{"formula": "Sr₂SeI₂", "sg": "P3̄m1", "xc": "PET-OMAD-S+D3(BJ) (machine-learned potential)", "E_f [eV per atom]": -2.07}
{"formula": "Ba₂SrZn intermetallic", "sg": "P4/mmm", "xc": "r²SCAN+D3(BJ)", "remark": "doubtful: it includes the strain energy of another functional's geometry", "E_f [eV per atom]": -0.08}
{"formula": "CdHgBe₂Te₄ (cadmium mercury beryllium telluride)", "sg": "P3m1", "xc": "HSE06", "E_f [eV per atom]": -0.36}
{"formula": "NaScOsH6", "sg": "F-43m", "xc": "HSE06", "E_f [eV per atom]": -0.51}
{"formula": "L12 YAl3", "sg": "Pm-3m", "observed": "YAl3 (P63/mmc): formation enthalpy -186 kJ/mol (give or take 0.019, at 298 K, by high-temperature Calvet calorimetry)", "xc": "PET-OMat-S (machine-learned potential)", "E_f [eV per atom]": -0.41}
{"formula": "InAlS3", "sg": "R3c", "xc": "LDA", "E_f [eV per atom]": -0.92}
{"formula": "RbLi₂OCl", "sg": "P4/mmm", "xc": "LDA", "E_f [eV per atom]": -1.70}
{"formula": "LaSbO4", "sg": "C2/c", "xc": "TM", "E_f [eV per atom]": -2.51}
{"formula": "Ta₂RuAl intermetallic", "sg": "Immm", "xc": "MS2", "E_f [eV per atom]": -0.34}
{"formula": "Y₃AgGa₂ intermetallic", "sg": "P4/mmm", "xc": "r²SCAN", "E_f [eV per atom]": -0.56}
{"formula": "CdZn₄S₅ (cadmium zinc sulfide)", "sg": "R3m", "xc": "HSE06", "E_f [eV per atom]": -0.92}
{"formula": "TlCu₃O₂ (thallium copper oxide)", "sg": "P3̄m1", "xc": "HSE06", "remark": "doubtful: two programs disagree under PBEsol", "E_f [eV per atom]": -0.49}
{"formula": "Li₃Au intermetallic", "sg": "Fm3̄m", "xc": "r²SCAN", "E_f [eV per atom]": -0.39}
{"formula": "Mg5Pd", "sg": "P-62m", "xc": "LDA", "E_f [eV per atom]": -0.23}
{"formula": "Lu₃S₂ (lutetium sulfide)", "sg": "R3̄m", "xc": "BEEF-vdW", "E_f [eV per atom]": -1.48}
{"formula": "Rb₂Li₂SeTe", "sg": "P4mm", "xc": "PET-OMAD-S (machine-learned potential)", "E_f [eV per atom]": -1.12}